First-principles data

MnGa2O4 [I-4] / mBJ / magnetization M: 0.71 Bohr magnetons per atom
monoclinic Si2Se3S [C2] / GLLB-SC / orientationally averaged effective hole mass (harmonic average): 1.102 m0
monoclinic silicon dioxide [P2_1/c], biaxially strained by -1.5% in the (100) plane / DFT (r2SCAN) / static dielectric constant κ: 3.9; vs experiment: unstrained SiO2 (amorphous): static permittivity = 3.9 (298 K)
wurtzite gallium(III) nitride, biaxially strained by +2% in the (11-20) plane / DFT (r2SCAN) / cell parameter a: 3.222 Å / c: 5.287 Å / mass density: 5.943 g/cc / average nearest-neighbor distance ⟨d_NN⟩: 1.957 Å / smallest first-neighbour distance of gallium: 1.957 Å / maximum first-shell bond length around gallium: 1.981 Å; vs experiment: unstrained GaN (P63mc): a = 3.19 Å (300 K); unstrained GaN (hexagonal, P63mc): density = 6.1 g/cm³ (293 K)
trigonal MgHg2Zn3Te6 [P3m1], ε_[0001] = -2.4%, uniaxial / hybrid DFT (HSE06) / calculated band gap: 1.22 eV
orthorhombic K2Tl2Se3S [Fmm2] / PET-OMAD-S (machine-learned potential) / B_0: 22 GPa
MgCdPt2In2 [P-4m2], -1% biaxial strain in the (001) plane / DFT (r2SCAN) (remark: doubtful) / ΔE vs. the undeformed cell: 1.577 meV atom⁻¹
orthorhombic RbKGaF5 [Pmmm] / DFT-PBEsol / average electron effective mass: 0.58 m0
monoclinic In2Ga3P4Sb [Cm] / N12 / mean atomic volume: 23.4 Å^3/atom
Mg2Cd2SeTe3 [Fmm2] / PET-OMAD-S (machine-learned potential) / ΔH_f: -0.66 eV/atom
tetragonal Cs3RbSe2 [P-4m2] / PET-OMAD-S (machine-learned potential) / elastic constant C44: 3.84 GPa / polycrystalline Poisson's ratio ν (Hill average): 0.359 / polycrystalline longitudinal elastic wave velocity v_l: 2.300 km s⁻¹ / aggregate shear-wave velocity V_S: 1.079 km s⁻¹ / Debye temperature from elastic constants: 100.8 K
triclinic RbAlBr6 [P1] / DFT (LDA) / mean atomic volume: 34.0 Å^3/atom
orthorhombic TiMoGe2Si2 [Amm2], uniaxially strained by +2% along [001], zero transverse strain / DFT-PBEsol / DOS within ~0.2 eV of E_F: 0.432 states/eV per atom / ΔE vs. the undeformed cell: 6.014 meV atom⁻¹ / σ_uniaxial (tensile > 0): 6.541 GPa
L11 PdAg [R-3m] / DFT (LDA) / DOS within ~0.4 eV of E_F: 0.863 states/eV per atom / frequency of the highest optical mode at Γ in the computed cell: 196.4 cm-1
rhombohedral SrCu [R-3m] / DFT (r2SCAN) / mean atomic volume: 31.1 Å^3/atom
trigonal Ga2AlN3 [P3m1], ε_[0001] = +1.5%, uniaxial / DD-RSH-CAM / calculated smallest direct gap: 3.988 eV; vs experiment: Ga2AlN3 (alloy, P63mc): band gap = 4.09 eV (film, photoluminescence peak)
orthorhombic SrAgAsO4 [Cmcm] / DFT-PBEsol / orientationally averaged effective hole mass (harmonic average): 1.441 m0 / Hill-averaged shear modulus G_H: 24.57 GPa / aggregate Young's modulus Y (VRH): 67.32 GPa / polycrystalline Poisson's ratio ν (Hill average): 0.370 / polycrystalline longitudinal elastic wave velocity v_l: 4.738 km s⁻¹
monoclinic BaSrPb4Te6 [C2/m], ε_[010] = -1.2%, uniaxial / HISS+SOC (remark: doubtful: the step to a band edge, which was taken from another method's bands, may not hold here) / calculated band gap: 1.01 eV
cubic HfNbZn2 [Fm-3m] / PET-OMAD-S (machine-learned potential) / ΔH_f: -0.10 eV/atom
orthorhombic Cu3Al [Pmm2] / hybrid DFT (HSE06) / DOS within ~0.2 eV of E_F: 0.240 states/eV per atom / average Fermi velocity: 10.07 10⁵ m/s
tetragonal Al2TeSe4 [I4/m], biaxially strained by -1% in the (001) plane / DFT-PBEsol (remark: without LO-TO splitting) / highest optical phonon frequency at Γ: 402 cm-1
rhombohedral In2Al5As4Bi3 [R3m], uniaxially strained by +1.6% along [1-100], zero transverse strain / HISS / ΔE vs. the undeformed cell: 2.505 meV atom⁻¹ / σ_uniaxial (tensile > 0): 1.726 GPa
CrCo2Ga [I4/mmm] / DFT-PBEsol / calculated band gap: 0.00 eV
tetragonal Ti2Ge [I4/mmm] / DFT-PBEsol / intrinsic resistivity at 300 K: 45.8 micro-ohm cm
monoclinic KRbSiF2Cl4 [Cm] / WC / E_mix (ref. Rb2SiF2Cl4 and K2SiF2Cl4, both C2/m): 2.337 meV atom⁻¹
tetragonal InAlP2 [I-42d], +3% biaxial strain in (001), no Poisson relaxation / HISS+SOC / calculated smallest direct gap: 2.487 eV / ΔE vs. the undeformed cell: 23.03 meV atom⁻¹ / mean in-plane normal stress in the tension-positive convention: 5.130 GPa; vs experiment: In0.5Al0.5P (zincblende random alloy, F-43m): smallest direct gap = 2.6 eV (film, low-temperature optical absorption)
CrAs2 [C2/m] / DFT-PBEsol / lowest optical phonon frequency at Γ (imaginary shown as negative): 137.3 cm-1
monoclinic K2CuGaF6 [C2/m] / DFT (r2SCAN) / calculated band gap: 3.22 eV
trigonal Mg2SnS3 [P-3m1] / DFT-PBEsol (remark: without LO-TO splitting) / highest optical phonon frequency at Γ: 344 cm-1
SrTiN2 [I-42d] / DFT-PBEsol / ΔH_f: -1.37 eV/atom
tetragonal NaLiBr2 [P4/mmm] / DFT (LDA) / mean atomic volume: 21.8 Å^3/atom
tetragonal AgCu2AsTe4 [I-42m] / DFT (r2SCAN) / lowest optical phonon frequency at Γ (imaginary shown as negative): 36.16 cm-1